Ag2MgGeS4(101) (No. 82)
functional: r2SCAN
surface energy per unit area: 0.46 J/m2

sodium bismuth oxide (Na3Bi2O6) (No. 13)
functional: HSE06
theoretical minimum direct band gap: 0.60 eV

KCa23Zr3TaO32 (Amm2)
functional: r²SCAN0
formation energy per atom: -3.28 eV/atom

GaCrV3MoO9 (No. 150)
functional: HSE06
mean atomic volume: 10.2 A^3/atom

lanthanum borate (LaBO3) (No. 15)
functional: r²SCAN+rVV10
mean atomic volume: 12.5 A^3/atom
experimental value: LaBO3 (Pnma): volume 12.39 Å³/atom (296 K, diffraction)

Sc-Ni-Ga compound Sc2NiGa2 (No. 38), (102) surface plane, without spin polarization
functional: r2SCAN
surface energy per unit area: 1.42 J/m2

scandium molybdenum nitride (ScMo3N6) (No. 182)
functional: r2SCAN
formation energy per atom: -0.62 eV/atom

mercury platinum sulfide (HgPtS2) (No. 14)
functional: r2SCAN
formation energy per atom: -0.38 eV/atom

NbW2Se2S3Cl (Pm)
functional: HSE06+D3
theoretical minimum direct band gap: 1.48 eV
theoretical Eg (with SOC): 0.99 eV
D_calc: 7.70 g/cm³
energy above the convex hull of competing phases: 29 meV per atom

manganese cobalt arsenide (MnCoAs2) (No. 187)
functional: r2SCAN
formation energy per atom: -0.31 eV/atom

AgVP2Se6 (No. 1)
functional: r²SCAN+rVV10
maximum local magnetic moment: 1.84 Bohr magnetons
volume magnetization μ0M: 0.10 T
experimental value: AgVP2Se6 (C2): saturation moment per atom 0.15 μB (isothermal magnetization)

LiInO2 (I41/amd)
functional: PBEsol
D_calc: 5.86 g/cm³
energy above the convex hull of competing phases: -38 meV per atom

potassium silver vanadium fluoride (KAgV2F12) (No. 148)
functional: r2SCAN
formation energy per atom: -2.83 eV/atom

Ca12CuMg5Ir6O36 (No. 2)
functional: r2SCAN
D_calc: 5.80 g/cm³
energy above the convex hull of competing phases: 7 meV per atom
crystal binding energy relative to isolated atoms: 5.26 eV/atom

nickel ruthenium silicide (Ni2RuSi6) (No. 164)
functional: r2SCAN
mean atomic volume: 13.6 A^3/atom

Cd15Zn16AlPTe31 (Cm), (100) surface
functional: r2SCAN
surface energy per unit area: 0.29 J/m2

CuIr2O6 (P321)
functional: r2SCAN
magnetic moment: 0.26 μB per atom

ordered Sn0.5Ge0.5O2 (No. 60)
functional: HSE06
theoretical minimum direct band gap: 3.55 eV
theoretical Eg (with SOC): 3.52 eV

Zr-Pt-Au compound Zr2Pt7Au (No. 12)
functional: r2SCAN
formation energy per atom: -0.89 eV/atom

WZ indium arsenide
functional: HSE06
theoretical minimum direct band gap: 0.39 eV
theoretical Eg (with SOC): 0.27 eV
experimental value: InAs (wurtzite, P63mc): band gap 0.44 eV (nanostructure, 300 K, polarized photocurrent spectroscopy), band gap 0.48 eV (nanostructure, 10 K, polarized photocurrent spectroscopy)

indium molybdenum oxide (In2Mo5O10) (No. 2), (001) surface plane
functional: r2SCAN
r2SCAN molecular adsorption energy of H2: -0.08 eV

MgCd2ZnS4 (I-42m)
functional: r2SCAN
mean atomic volume: 23.1 A^3/atom

hafnium telluride (Hf2Te11) (No. 12)
functional: r²SCAN+D4
bulk modulus B: 19 GPa

Al5Sb3Te3(210) (No. 24)
functional: r²SCAN+rVV10
ionisation energy: 5.26 eV

Hf7N (P63/mmc), (11-20) surface
functional: PBEsol
vacuum work function: 3.27 eV

ordered Cs0.5Rb0.5BaHfTaO6 (No. 63)
functional: r2SCAN
magnetic moment: 0.00 μB per atom

ordered Na0.75Li0.25CO2 (No. 2)
functional: r²SCAN+rVV10
modulus of rigidity: 22 GPa
Young's modulus E: 58 GPa

Nb10ZnAl4 (P42/mnm), compare: mixture
functional: RPBE
volume V from the Hammer–Hansen–Nørskov functional (RPBE): 17.40 A^3/atom
RPBE formation energy: -0.270 eV/atom

tantalum cobalt gallium arsenide (Ta2Co2GaAs) (No. 122)
functional: r2SCAN
bulk modulus B: 200 GPa

iridium platinum copper silicide (Ir3Pt19Cu2Si12) (No. 111)
functional: r2SCAN
mean atomic volume: 15.2 A^3/atom

Ba7Cl2F12 (P-6)
functional: r2SCAN
clamped-ion permittivity ε∞ computed with the r2SCAN functional: 2.57

ZnInSbTe (No. 31)
functional: HSE06
theoretical bandgap energy: 1.06 eV